DFT results

At the revPBE+D3 level, δ3-MoN shows a lattice parameter a of 5.664 angstrom and a unit-cell parameter c of 5.630 angstrom. Experimentally, it has a = 5.725, c = 5.608 Å (hexagonal, superstructure cell with doubled axes).
According to revPBE, EuMg2Sb2 (space group P-3m1) has a lattice parameter a of 4.764 angstrom and a unit-cell parameter c of 7.773 angstrom. When it is measured, a = 4.686, c = 7.723 Å (trigonal CaAl2Si2-type, 300 K, powder XRD).
According to r2SCAN+rVV10, LaNi (space group Cmcm, No. 63) has a lattice parameter a of 3.798 angstrom, a unit-cell parameter b of 10.882 angstrom and a unit-cell parameter c of 4.309 angstrom. Experimentally, it has a = 3.907, b = 10.81, c = 4.396 Å (on the paper's own axes).
According to PBEsol, W18O49 (space group P2/m) has a lattice parameter a of 14.055 angstrom, a unit-cell parameter b of 3.789 angstrom, a unit-cell parameter c of 17.716 angstrom and a ∠(a, c) of 110.58 degrees. When it is measured, a = 18.329, b = 3.784, c = 14.037 Å (polycrystal, powder X-ray diffraction, on the paper's own axes).
At the r2SCAN0 level, cubic ScF3 shows a lattice parameter a of 4.016 angstrom. Experiment gives it a = 4.011 Å (cubic ReO3-type, synchrotron X-ray powder diffraction).
At the vdW-DF-cx level, rock-salt CaO (space group Fm-3m, No. 225) shows a lattice parameter a of 4.774 angstrom. Experimentally, CaO (Fm-3m) has a = 4.8 Å (cF8).
According to BLYP, fcc Ir (space group Fm-3m, No. 225) has a lattice parameter a of 3.936 angstrom. Measurements on it find a = 3.84 Å.
At the rVV10 level, half-Heusler LiZnP shows a lattice parameter a of 5.775 angstrom. Experiment gives it a = 5.756 Å (powder).
At the MS2 level, Cu3SbSe4 (space group I-42m, No. 121) shows a lattice parameter a of 5.649 angstrom and a unit-cell parameter c of 11.228 angstrom. When Cu3SbSe4 (I-42m) is measured, a = 5.654, c = 11.256 Å (tetragonal).
At the PBE+D3 level, double perovskite Ba2NiWO6 shows a lattice parameter a of 8.070 angstrom. Measurements on it find a = 8.064 Å (diffraction).
According to PBE, KAg2SbS3 (space group P-1, No. 2) has a lattice parameter a of 6.875 angstrom, a unit-cell parameter b of 9.555 angstrom, a unit-cell parameter c of 11.084 angstrom, an interaxial angle alpha of 91.45 degrees and a unit-cell parameter γ of 89.94 degrees.
According to LDA, orthorhombic EuMnO3 has a lattice parameter a of 5.267 angstrom, a unit-cell parameter b of 7.438 angstrom and a unit-cell parameter c of 5.272 angstrom. In experiments on it, a = 5.866, b = 7.448, c = 5.34 Å (diffraction, on the paper's own axes).